Simulation summary

Q: What does PBEsol give for cubic Ba₃WS₆ (#225)?
A: The E_f is -1.3 eV/atom.

Task: estimate the WC result for orthorhombic Mg₂HgO₃ (#71) (remark: doubtful: it includes the strain energy of another functional's geometry).
Answer: E_f -1.8 eV/atom

Task: estimate the LDA result for hexagonal ordered InSe₀.₅S₀.₅ (#187) (remark: doubtful: it includes the strain energy of another functional's geometry).
Answer: E_f -0.6 eV/atom

Q: What does LDA give for trigonal ordered Ga₀.₅Al₀.₅N (#156)?
A: The E_f is -1.2 eV/atom.

Q: What does LDA give for corundum-type Tl₂O₃?
A: The E_f is -0.8 eV/atom.
Experimentally, Tl2O3 (cubic, Ia-3) has a formation enthalpy of -411 kJ/mol (298 K).

Q: What does TPSS give for IrHf2VO8 (Cmm2) (remark: doubtful: it includes the strain energy of another functional's geometry)?
A: The E_f is -2.5 eV/atom.

Q: What does SevenNet-l3i5 (machine-learned potential) give for trigonal MgZn₂O₃ (#156) (P3m1 order with 33% unlike pairs)?
A: The E_f is -1.8 eV/atom.

Q: What does vdW-DF-cx give for hexagonal ZrSSe (#187) (remark: doubtful: it includes the strain energy of another functional's geometry)?
A: The E_f is -1.4 eV/atom.

Task: estimate the PBE result for hexagonal MgSi₃ (#187).
Answer: E_f 0.4 eV/atom

Task: estimate the PBE+D3(BJ) result for cubic AuCu (#221) (remark: doubtful: it includes the strain energy of another functional's geometry).
Answer: E_f 0.0 eV/atom
When AuCu (phase not stated) is measured, the formation enthalpy is -4.46 kcal/mol (298.15 K).

Q: What does PBE give for trigonal YScGaN₃ (#156)?
A: The E_f is -1.1 eV/atom.

Q: What does PBE+U give for tetragonal KEuCr₄As₄ (#123)?
A: The E_f is -0.3 eV/atom.

Task: estimate the LDA result for LaGdB8C4 (I4/mmm).
Answer: E_f 0.0 eV/atom

Task: estimate the rev-vdW-DF2 result for trigonal ordered TiS₀.₂₅Se₁.₇₅ (#156).
Answer: E_f -1.1 eV/atom

Task: estimate the r2SCAN result for rhombohedral NaMoSO (#160).
Answer: E_f -1.2 eV/atom

Task: estimate the SevenNet-0 (machine-learned potential) result for ZrSiO4 (P321).
Answer: E_f -2.9 eV/atom
Measurements on ZrSiO4 (zircon, I41/amd) find a formation enthalpy of -2033.4 kJ/mol, or -3.5125 eV/atom.

Q: What does PBE give for MoRe3S4Te4 (R3m) (remark: doubtful: it includes the strain energy of another functional's geometry)?
A: The E_f is -0.4 eV/atom.

Task: estimate the SevenNet-0 (machine-learned potential) result for orthorhombic HfTiSi₂O₈ (#71).
Answer: E_f -2.9 eV/atom

Task: estimate the PET-OMAD-S (machine-learned potential) result for monoclinic SnZn₆SeTe₆ (#8).
Answer: E_f -0.3 eV/atom

Task: estimate the MACE-MPA-0 (machine-learned potential) result for tetragonal Ba₂CaTa₃O₉ (#123).
Answer: E_f -3.0 eV/atom

Q: What does MACE-MPA-0 (machine-learned potential) give for trigonal AgSbOS (#156)?
A: The E_f is -0.3 eV/atom.

Task: estimate the PBE result for FeCu (I41/amd).
Answer: E_f 0.2 eV/atom
In the lab, FeCu (alloy, Fm-3m) shows a formation enthalpy of 25.99 kJ/mol, or 0.1347 eV/atom (DSC heat of decomposition into Fe and Cu).

Task: estimate the SevenNet-0 (machine-learned potential) result for tetragonal Ta₂O₅ (#139).
Answer: E_f -2.8 eV/atom
Measurements on Ta2O5 (β) find a formation enthalpy of -3.029 eV/atom (powder, 298.15 K, combustion bomb calorimetry).

Task: estimate the PBEsol result for monoclinic TiWO₅ (#6).
Answer: E_f -2.5 eV/atom